Simulation summary

Task: estimate the rVV10 result for Ca3Sb2S4Te2 [R-3m] (-1.5% biaxial strain in the (0001) plane).
Answer: calculated Eg^dir 1.166 eV

Q: What does optB88-vdW give for rhombohedral beryllium cadmium zinc sulfide BeCdZn2S4 [R3m] (ε_biax = -3% in the (0001) plane)?
A: The calculated Eg^dir is 1.475 eV.

Task: estimate the M06-SX result for A-type yttrium oxide (uniaxial strain ∥ [1-100]: +2.25%).
Answer: calculated Eg^dir 6.302 eV
In the lab, unstrained Y2O3 (cubic, Ia-3) shows a band gap of 5.6 eV.

Q: What does r2SCANh give for trigonal indium zirconium fluoride In2ZrF6 [P-3m1] (ε_biax = -3.6% in the (0001) plane)?
A: The calculated Eg^dir is 4.372 eV.

Q: What does DFT-PBEsol give for wurtz-kesterite copper zinc silicon sulfide (uniaxial strain ∥ [100]: +1%)?
A: The calculated Eg^dir is 1.600 eV.
Experiment gives unstrained Cu2ZnSiS4 (wurtz-stannite, Pmn21) a smallest direct gap of 3.39 eV (single crystal, E perpendicular to c, extrapolated to 0 K, piezoreflectance).

Task: estimate the DFT-HSE06 result for trigonal tin(II) iodide [P3m1].
Answer: calculated Eg^dir 2.328 eV
In experiments on SnI2 (layered 2H-PbI2 type (1T) monolayer, P-3m1), the band gap is 2.94 eV (monolayer, film, scanning tunnelling spectroscopy).

Task: estimate the LDA+U result for MgCd2ZnO4 [R3m].
Answer: calculated Eg^dir 0.148 eV

Task: estimate the rSCAN result for monoclinic potassium lead hafnium telluride K2PbHfTe4 [P2/m].
Answer: calculated Eg^dir 0.665 eV

Q: What does DFT-r2SCAN give for tetragonal Cu1 Hg1 Li1 S4 Si1 [I-4]?
A: The calculated Eg^dir is 1.190 eV.

Task: estimate the HSEsol+SOC result for monoclinic Ag2 Se3 Si1 [P2_1/c] (using the Ag2SiS3 cell parameters).
Answer: calculated Eg^dir 1.814 eV

Task: estimate the DD-RSH-CAM+SOC result for KTlCu4Nb2S8 [Pm].
Answer: calculated Eg^dir 3.061 eV

Q: What does DD-RSH-CAM give for BaCF [C2/m] (+2.4% biaxial strain in the (001) plane)?
A: The calculated Eg^dir is 6.747 eV.

Task: estimate the DFT-r2SCAN result for α-Ga2O3 [R-3c] (-3.6% biaxial strain in the (10-10) plane).
Answer: calculated Eg^dir 4.000 eV
In the lab, unstrained Ga2O3 (α (corundum), R-3c) shows a smallest direct gap of 5.3 eV.

Task: estimate the evGW@r2SCAN result for rhombohedral yttrium indium sulfide Y3InS6 [R3].
Answer: calculated Eg^dir 3.789 eV

Q: What does BLYP give for trigonal lead cadmium tin sulfide PbCdSnS3 [P3m1]?
A: The calculated Eg^dir is 0.576 eV.

Q: What does DFT-HSE06 give for rock-salt magnesium selenide [Fm-3m] (+5.4% [110]/[001] shear strain)?
A: The calculated Eg^dir is 3.291 eV, the ΔE vs. the undeformed cell is 8.645 meV atom⁻¹ and the shear stress is 2.533 GPa.
Experiment gives unstrained MgSe (zinc blende, F-43m) a band gap of 4.05 eV (300 K).

Task: estimate the HISS result for Mg2CdZn2O5 [I-4m2].
Answer: calculated Eg^dir 3.637 eV, direction-averaged hole mass mh (harmonic mean) 1.144 m₀, Voigt–Reuss–Hill shear modulus 43.13 GPa, E_VRH 117.1 GPa, elastic modulus C11 219.3 GPa and elastic modulus C12 69.48 GPa

Task: estimate the v2-sregTM result for BeHgGeTe4 [I-4].
Answer: calculated Eg^dir 0.701 eV

Task: estimate the DFT-PBEsol result for scheelite-type scandium vanadate [I4_1/a].
Answer: calculated Eg^dir 2.396 eV
Experimentally, ScVO4 (I41/amd) has an optical gap of 3.49 eV (77 K, lowest band of the luminescence excitation spectrum).

Q: What does WC give for trigonal scandium indium oxide Sc3InO6 [P-3m1]?
A: The calculated Eg^dir is 2.760 eV.

Task: estimate the DFT-HSE06 result for rhombohedral magnesium silver chloride MgAgCl3 [R-3] (ε_biax = +4.5% in the (0001) plane).
Answer: calculated Eg^dir 4.660 eV

Task: estimate the PBE0 result for rock-salt aluminum nitride (uniaxially strained by +1.6% along [111], zero transverse strain).
Answer: calculated Eg^dir 7.685 eV
Experimentally, AlN (F-43m) has a smallest direct gap of 5.93 eV (film, spectroscopic ellipsometry).

Q: What does RS-DDH+SOC give for orthorhombic lead hafnium titanium oxide Pb2HfTiO6 [Imm2]?
A: The calculated Eg^dir is 3.145 eV.

Q: What does DFT-r2SCAN give for hexagonal Al3 N1 P2 [P6_3mc]?
A: The calculated Eg^dir is 0.586 eV.